Computed values

The point defect Mo_Sn in cadmium tin diphosphide chalcopyrite (site fraction 1/8) was studied in r2SCAN+D3(BJ)-ATM, where its theoretical widest gap near the Fermi level equals 0.460 eV and its theoretical gap between filled and empty levels equals 0.460 eV. Experimentally, undoped CdSnP2 (I-42d) has a band gap of 1.17 eV.
Within HSE06+D3(BJ), the point defect V_Bi^× in BiInTe3 [P-1, No. 2] (periodic cell with 30 atoms) is found to have a theoretical widest gap near the Fermi level of 0.982 eV and a theoretical gap between filled and empty levels of 0.000 eV.